At the PBEsol level, AgCuIn2Se3S (space group P1) shows an atomic volume of 24.7 Å³/atom. At the PET-OMat-S (machine-learned potential) level, CaCuO2 (space group P4/mmm) (+0.8% biaxial strain in the (110) plane) shows an atomic volume of 12.2 Å³/atom. According to Stillinger-Weber (force field), Cd3ZnS2Te2 (space group P3m1) (at 4.5 GPa) has an atomic volume of 25.9 Å³/atom. According to r²SCAN, HfAuAl (space group P63/mmc) has an atomic volume of 17.8 Å³/atom. According to r²SCAN, Ca2AuBi (space group Fm-3m) (ε_biax = -0.75% in the (001) plane) has an atomic volume of 26.8 Å³/atom. At the PET-MAD-S 1.6 (machine-learned potential) level, RbTlHfF6 (space group P312) shows an atomic volume of 21.0 Å³/atom. According to r²SCAN, KRbAl2S4 (space group Pm) has an atomic volume of 30.6 Å³/atom. According to MACE-MPA-0 (machine-learned potential), MgZr2In (space group Fmmm) has an atomic volume of 22.1 Å³/atom. According to TPSS, V3Mo2Ru (space group P4/mmm) has an atomic volume of 14.0 Å³/atom. According to r²SCAN, Sr3GeO5 (space group P-43m) (at 20 GPa) has an atomic volume of 14.3 Å³/atom. According to r²SCAN, Ta2VCo (space group Immm) (remark: doubtful) has an atomic volume of 15.0 Å³/atom. According to r²SCAN, AgTl2GaF6 (space group P-3m1) has an atomic volume of 18.3 Å³/atom. According to PET-OMat-S (machine-learned potential), CaIrO3-type MgGeO3 (uniaxial [010] strain of +2.25%) has an atomic volume of 9.7 Å³/atom. As measured, unstrained MgGeO3 (C2/c) has a volume of 10.88 Å³/atom (293 K, diffraction). According to r²SCAN, NaGeSb (space group P63mc) (ε_biax = +2% in the (0001) plane) has an atomic volume of 28.5 Å³/atom. At the PET-MAD-S 1.6 (machine-learned potential) level, BeCdO2 (space group I-42d) (at 3 GPa) shows an atomic volume of 10.1 Å³/atom. According to WC, MgCuZn (space group Imma) has an atomic volume of 14.6 Å³/atom. According to SevenNet-l3i5 (machine-learned potential), Rb2KTeH (space group P4/mmm) (+2% uniaxial strain along [100]) has an atomic volume of 36.3 Å³/atom. At the PBEsol level, Cr7Ge (space group Pm-3) (ε_biax = +0.5% in the (001) plane) shows an atomic volume of 11.6 Å³/atom. According to LDA, In2Te5 (space group I4/m) has an atomic volume of 32.8 Å³/atom. Measurements on In2Te5 (C2/c) find a volume of 35.19 Å³/atom (diffraction). According to TM, Fe2Ni2Al (space group R-3m) has an atomic volume of 11.3 Å³/atom. According to HSE06, NaGaS2 (space group I4/mcm) has an atomic volume of 22.1 Å³/atom. At the rVV10 level, Nb3SeTe8 (space group C2/m) shows an atomic volume of 29.0 Å³/atom. According to r2SCAN+D3(BJ), RbNa2SbO4 (space group I-42m) (ε_biax = +3% in the (001) plane) has an atomic volume of 17.1 Å³/atom. According to SevenNet-l3i5 (machine-learned potential), Ta2WGe6 (space group C222) has an atomic volume of 16.1 Å³/atom.